1. SbF3 (space group Ama2), at 1.5 GPa: rVV10 (remark: doubtful: it relaxed to a cell whose proportions differ from the given one's by over 8%) V/N 15 Å³ per atom; vs lab value: SbF3 (Ama2) at ambient pressure: volume = 16.76 Å³/atom (diffraction)
2. SnMo2C (space group P-6m2): PBEsol ⟨ρλ⟩ (orientational average) 7.845 10⁻¹⁶ Ω m², resistivity–mean free path product in the basal plane 6.672 10⁻¹⁶ Ω m², ρλ along the c-axis 12.10 10⁻¹⁶ Ω m², Poisson's ratio from the Hill-averaged bulk and shear moduli 0.291, longitudinal sound velocity vl (polycrystalline) 6.049 km s⁻¹, isotropic aggregate VS 3.282 km s⁻¹
3. In3AlGeO8 (space group Cm): optPBE-vdW hole conductivity effective mass (directional harmonic mean) 1.791 m0
4. HfO2 (space group P42/nmc), +3% strain applied along the [001] axis: PBEsol energy relative to the unstrained structure 8.406 meV/atom, uniaxial tensile stress (negative in compression) 8.266 GPa
5. anatase-type ZrO2 (space group I41/amd): PBEsol V/N 14 Å³ per atom; vs lab value: ZrO2 (P21/c): volume = 11.88 Å³/atom (diffraction)
6. ordered Mg0.5Hg0.25Zn0.25S (space group P3m1): GLLB-SC hole conductivity effective mass (directional harmonic mean) 0.536 m0
7. ordered Mg0.5Cd0.25Zn0.25O (space group Cm): r2SCAN (remark: without LO-TO splitting) highest-frequency Γ mode without LO–TO splitting 571 cm^-1
8. TaRbF6 (space group Fm-3m), +1% strain applied along the [001] axis: SG4 calculated Eg 6.5 eV
9. cubic SnTe, -2.25% axial strain along [001] at fixed cross-section: PET-MAD-S 1.6 (machine-learned potential) lowest optical-branch frequency at the BZ center (negative for an imaginary mode) 19.99 cm^-1
10. Cd2Be3S3Se2 (space group R3m): r2SCAN me* 0.24 m0
11. Pb2AcNaSe4 (space group I4/mmm): r2SCAN hole conductivity effective mass (directional harmonic mean) 0.166 m0, maximum phonon frequency at Γ (simulation cell) 149.2 cm^-1
12. AgCd2GaS4 (space group I-42m): PBEsol calculated Eg 0.9 eV; vs lab value: AgCd2GaS4 (Pmn21): band gap = 2.28 eV (single crystal, 297 K, optical absorption edge)
13. 2H-SnS2 (space group P-3m1), -1.5% biaxial strain in the (0001) plane: r²SCAN+D3(BJ) lowest optical-branch frequency at the BZ center (negative for an imaginary mode) 211.7 cm^-1, directionally averaged lattice thermal conductivity κL at 300 K 13.96 W/m·K, lattice thermal conductivity κ⊥ (normal to c) at 300 K 19.83 W/m·K, c-axis lattice thermal conductivity at 300 K 2.239 W/m·K, Tr(κL)/3 at 300 K with zero isotopic mass variance 14.37 W/m·K; vs lab value: SnS2 (P-3m1): thermal conductivity = 3.45 W/(m K) (nanostructure, 16 nm, in the basal plane, 295 K, microfabricated thermoelectric measurement platform)
14. ordered Hf0.5Ti1.5SiC3 (space group P3m1), -0.75% equibiaxial strain in (0001): HSE06 calculated Eg 1.3 eV
15. Al4GaInN3P3 (space group Cm), -1.5% strain applied along the [100] axis: r2SCAN d_max from In to its first coordination shell 2.513 Å, average strain perpendicular to the loading direction 0.409 %
16. CuCsC2 (space group P42/mmc), +1.5% axial strain along [110] at fixed cross-section: PBEsol+SOC calculated smallest direct gap 1.720 eV
17. PtNiCa2N (space group P4/mmm): r2SCAN bulk modulus B0 95 GPa
18. MgCdZn2S4 (space group I-4): HSE06 (remark: doubtful: it includes the strain energy of another functional's geometry) alloy formation enthalpy from the I-42d parent compounds CdZnS2 and MgZnS2 0.045 meV/atom
19. Zn5SeTe4 (space group Imm2): HSE06 calculated Eg 2.1 eV
20. BiCuSrTe3 (space group P21/m): PBEsol (remark: doubtful) ε∞ (isotropic average) 13.34, directionally averaged lattice thermal conductivity κL at 300 K 0.808 W/m·K, Tr(κL)/3 at 300 K with zero isotopic mass variance 0.809 W/m·K, isotropically averaged refractive index n(λ → ∞) 3.652
21. CuPtF6 (space group R-3), +1% uniaxial strain along [0001]: HSE06 net magnetization 0.1 Bohr magnetons per atom
22. Al2In2NP3 (space group Pmm2), +3% axial strain along [010] at fixed cross-section: PET-OMAD-S (machine-learned potential) lowest optical-branch frequency at the BZ center (negative for an imaginary mode) 67.15 cm^-1
23. Al2Zn2MgLa (space group P-3m1): PBEsol+D3(BJ) N(E) within ~0.2 eV of EF 0.440 states/eV per atom
24. Ga3PAsSb (space group C222): PBEsol (remark: doubtful: the gap is so narrow that the bands may be inverted) hole conductivity effective mass (directional harmonic mean) 0.061 m0
25. Ca2Ge2Te3Se (space group Pm): r2SCAN V/N 29 Å³ per atom
26. AlPd2Y (space group P63/mmc), at 3 GPa: LDA N(E) within ~0.2 eV of EF 0.556 states/eV per atom
27. HgCu2SiSeS2Te (space group Cm), -1.5% axial strain along [100] at fixed cross-section: PBEsol energy relative to the unstrained structure 2.002 meV/atom, uniaxial tensile stress (negative in compression) -1.996 GPa
28. SnPb3S3Se (space group R3m): PET-OMAD-S (machine-learned potential) (remark: without LO-TO splitting) highest-frequency Γ mode without LO–TO splitting 217 cm^-1
29. Ga2Zn3Se6 (space group R3), +2% axial strain along [0001] at fixed cross-section: r2SCAN static dielectric constant 10
30. Na2YAsO4 (space group P2/m): HSE06 V/N 13 Å³ per atom
31. PdNiV4 (space group Cmmm), (001)-plane biaxial strain: +3%, cell clamped out of plane: PBEsol N(E) within ~0.2 eV of EF 1.137 states/eV per atom, energy relative to the unstrained structure 30.23 meV/atom, avg. in-plane stress (+ = tension) 11.76 GPa
32. rock-salt NbC, +2% equibiaxial strain in (110): PBEsol resistivity ρ at 300 K 22 μΩ·cm; vs lab value: unstrained NbC (Fm-3m): resistivity = 35 μΩ cm (298 K)